First-principles data

formula; symmetry; system; method; remark; result; expt.
ordered HgS0.25Se0.75; Pmm2; -; LDA; doubtful: it includes the strain energy of another functional's geometry; ΔE_f -0.20 eV atom⁻¹; -
Co2NiPt2; R3m; -; r2SCAN; -; "density 14.40 g/cm³; mean NN distance 2.494 Å; lattice parameter a 4.182 Å; length of lattice vector c 12.95 Å; average Pt-site bond length (14 nearest neighbors) 2.742 Å"; -
Mn4SiV3; R-3m; -; PET-OMat-S (machine-learned potential); -; ΔE_f -0.44 eV atom⁻¹; -
Ag3GeTe4; Pmn2_1; -; PBEsol; -; ΔE_f -0.01 eV atom⁻¹; -
FeS4Ti2; Fd-3m; P = 6 GPa; optB88-vdW; -; atomic volume 17.2 Å³ per atom; -
AlSe2; P-1; on the lattice of AlS2; HSE12s; -; theoretical bandgap energy 1.44 eV; -
MoSe2; P-6m2; P = 4 GPa; HSE06+D3; -; electron effective mass m* 0.46 m₀; MoSe2 (1H monolayer, P63/mmc): electron mass 0.8 m_e (monolayer, temperature dependence of Shubnikov-de Haas oscillation amplitude)
Ag6Pd2Ru; Immm; -; GAM; doubtful; total magnetic moment per atom 0.26 μB/atom; -
Au2Ni; Cmmm; Cmmm ordering; SCAN; doubtful; average DOS within approximately ±0.4 eV of the Fermi level 1.039 states/eV per atom; -
Co4Fe3Pd; P-6m2; -; PBEsol; -; total magnetic moment per atom 1.79 μB/atom; -
Ir2NpSi2; P4/nmm; ε_[001] = +1.5%, uniaxial; PBEsol; not the ground state; atomic volume 16.4 Å³ per atom; -
Au2NbSe; R-3m; -; PBEsol; -; "density 11.68 g/cm³; mean NN distance 2.697 Å; lattice parameter a 3.787 Å; length of lattice vector c 19.43 Å; average Nb-site bond length (6 nearest neighbors) 2.673 Å"; -
Cu3FeHf4; Pmmm; -; OFR2; doubtful: it includes the strain energy of another functional's geometry; ΔE_f -0.16 eV atom⁻¹; -
GeNi; P2_13; -; HSE06; -; theoretical bandgap energy 0.00 eV; -
MoB; I41/amd; -; vdW-DF2; -; average DOS within approximately ±0.2 eV of the Fermi level 0.371 states/eV per atom; -
Al3As2P; I-4m2; keeping the Ga3PAs2 lattice; MN15; -; theoretical bandgap energy 3.24 eV; -
Ga2O7Si2; C2/m; ε_[001] = -1.2%, uniaxial; PET-OMat-S (machine-learned potential); -; atomic volume 10.7 Å³ per atom; -
RuSb2U; P4/nmm; -; PBEsol; -; "lattice parameter a 4.316 Å; length of lattice vector c 9.026 Å; density 11.51 g/cm³; mean NN distance 2.861 Å"; -
AlIrMgRh; F-43m; -; SOGGA; -; softest optical mode frequency at q = 0 (negative if unstable) 178.4 1/cm; -
beta-SSn; Cmcm; (001) biaxial strain, ε_∥ = +3%, ε_⊥ = 0; GW (G0W0 from r2SCAN); -; theoretical bandgap energy 1.06 eV; unstrained SSn (herzenbergite, Pnma): band gap 1.1 eV (indirect)
TaV4Zr; Cm; -; PET-OMAD-S (machine-learned potential); -; "aggregate shear-wave velocity V_S 1.612 km s⁻¹; Θ_D (elastic) 219.9 K"; -
BaHfSe3; I4/mcm; -; PBEsol; doubtful; hole eff. mass (directional harmonic avg.) 0.257 m₀; -
Be2Mg2Te5Zn; R3m; -; mBEEF; -; average DOS within approximately ±0.2 eV of the Fermi level 0.230 states/eV per atom; -
AgIn3P2Se2; P-4m2; -; r2SCAN; -; "lattice parameter a 4.192 Å; length of lattice vector c 12.23 Å; density 5.194 g/cm³; mean NN distance 2.583 Å"; -
AgMnNaTe2; Cm; -; PBEsol; -; atomic volume 26.2 Å³ per atom; -
MnNi3Pt2; Pmmm; P = 8 GPa; PBEsol; doubtful; average DOS within approximately ±0.2 eV of the Fermi level 1.555 states/eV per atom; -
CoGeMn2; P4/mmm; (001) biaxial strain, ε_∥ = +3%, ε_⊥ = 0; PBEsol; -; "mean NN distance 2.581 Å; smallest first-neighbour distance of cobalt 2.581 Å; longest Co–X distance (X = first-shell neighbor) 2.604 Å"; -
Nb4Mo3Ir2; P-3m1; -; HSE06; -; average DOS within approximately ±0.2 eV of the Fermi level 0.641 states/eV per atom; -
AsHMgZn; R-3m; -; MACE-MPA-0 (machine-learned potential); -; "C44 17.62 GPa; VRH Poisson's ratio 0.347; longitudinal wave velocity of the polycrystalline aggregate 4.322 km s⁻¹; aggregate shear-wave velocity V_S 2.093 km s⁻¹; Θ_D (elastic) 278.9 K"; -
CrS; P63/mmc; -; vdW-DF2; not the ground state; ΔE_f -0.54 eV atom⁻¹; CrS (monoclinic, C2/c): formation enthalpy -155.65 kJ/mol (298 K)
Cu4Pd3; Immm; -; EAM (force field); "doubtful: it relaxed to a cell whose proportions differ from the given one's by over 8%; without LO-TO splitting"; maximum zone-center phonon frequency (no LO-TO splitting) 236 1/cm; -
Al3Ir7; C2/m; +1% equibiaxial strain in (010); r2SCAN; -; atomic volume 14.1 Å³ per atom; -